Task: estimate the a Pourbaix diagram (r²SCAN+U, with tabulated energies of ions and oxides) result for SrCaMn2O6 (space group Pmn21) (pH: 7).
Answer: Pourbaix decomposition energy at pH 7 and 1.23 V 0.21 eV atom⁻¹, fraction of atoms, not counting oxygen and hydrogen, that pass into solution or the gas phase at pH 7 and a potential of 1.23 V 50 % and V(O-containing solid products)/V(parent) at pH 7, E = 1.23 V 0.5

Task: estimate the r²SCAN+rVV10 result for TlKI2 (space group Amm2).
Answer: bulk modulus K 16 GPa

Q: What does r²SCAN+rVV10 give for CdPbTl2Se4 (space group I222)?
A: The mean atomic volume is 26.3 Å^3/atom.

Task: estimate the r²SCAN+U result for Ni3Na5F18 (space group C2).
Answer: mass per unit volume 3.09 g/cm^3, E_hull (compound itself excluded from the hull) 32 meV/atom and electronic DOS g(EF) 0.49 per eV per atom

Q: What does r²SCAN give for Mn2LaLiO6 (space group R32)?
A: The mass per unit volume is 5.68 g/cm^3 and the crystal binding energy relative to isolated atoms is 5.37 eV atom⁻¹.

Q: What does r²SCAN give for Ta6Th2O19 (space group P63/mcm)?
A: The magnetic moment is 0.00 μ_B/atom.

Task: estimate the PBE result for CrCaN2 (space group P4/nmm).
Answer: enthalpy of formation -0.77 eV atom⁻¹

Task: estimate the r²SCAN result for spinel MgLu2S4.
Answer: magnetic moment 0.00 μ_B/atom

Task: estimate the HSE06 result for Cr2MgK4F11 (space group C2/c).
Answer: calculated electronic band gap 3.31 eV

Q: What does r²SCAN give for Mg4Sb2S (space group I-4m2)?
A: The mean atomic volume is 26.7 Å^3/atom.

Task: estimate the r²SCAN result for NbCuK2S4 (space group Fddd).
Answer: S release energy relative to solid S 1.11 eV per S atom and first-step mass loss due to S release 7.1 %

Q: What does rev-vdW-DF2 give for Sb2TeSe2 (space group R3m)?
A: The mean atomic volume is 28.8 Å^3/atom.
As measured, it has a volume of 28.79 Å³/atom (diffraction).

Q: What does r²SCAN give for BaMg2Si2 (space group I4/mmm)?
A: The mean atomic volume is 23.9 Å^3/atom.
As measured, it has a volume of 23.98 Å³/atom (diffraction).

Task: estimate the r²SCAN result for LaIr3Ga2 (space group P6/mmm).
Answer: mass per unit volume 13.40 g/cm^3, crystal binding energy relative to isolated atoms 5.91 eV atom⁻¹ and electronic DOS g(EF) 0.56 per eV per atom

Q: What does r²SCAN give for AlCo2Si2 (space group Cmcm)?
A: The shear modulus is 112 GPa and the elastic modulus (E) is 281 GPa.

Task: estimate the r²SCAN+U result for VClF (space group Pmma).
Answer: magnetic moment 0.00 μ_B/atom

Q: What does r²SCAN give for SnMgY (space group I4/mmm)?
A: The mean atomic volume is 25.6 Å^3/atom.

Q: What does r²SCAN+U give for hausmannite (Mn3O4)?
A: The mass per unit volume is 4.80 g/cm^3 and the E_hull (compound itself excluded from the hull) is -62 meV/atom.
When it is measured, the density is 4.84 g/cm³ (tetragonal, 298 K).

Q: What does r²SCAN give for Sn2PtIrSr2 (space group Pmc21)?
A: The magnetic moment is 0.00 μ_B/atom.

Q: What does r²SCAN give for Ir3Ru3Th2B4 (space group Cmmm)?
A: The mass per unit volume is 14.07 g/cm^3, the E_hull (compound itself excluded from the hull) is 10 meV/atom, the crystal binding energy relative to isolated atoms is 7.10 eV atom⁻¹ and the electronic DOS g(EF) is 0.31 per eV per atom.

Q: What does PBE give for Bi2HgNa4 (space group R-3m)?
A: The enthalpy of formation is -0.30 eV atom⁻¹.

Q: What does PBE give for AlIrSc2 (space group Fm-3m)?
A: The mass per unit volume is 7.15 g/cm^3, the E_hull (compound itself excluded from the hull) is 28 meV/atom, the crystal binding energy relative to isolated atoms is 5.48 eV atom⁻¹ and the electronic DOS g(EF) is 0.38 per eV per atom.

Task: estimate the HSE06 result for TbTlS2 (space group R-3m) (remark: 4f levels left out).
Answer: calculated electronic band gap 2.03 eV

Q: What does r²SCAN+rVV10 give for MnLiTe2 (space group P3m1) (remark: the magnetic order is undecided)?
A: The magnetic moment is 1.04 μ_B/atom.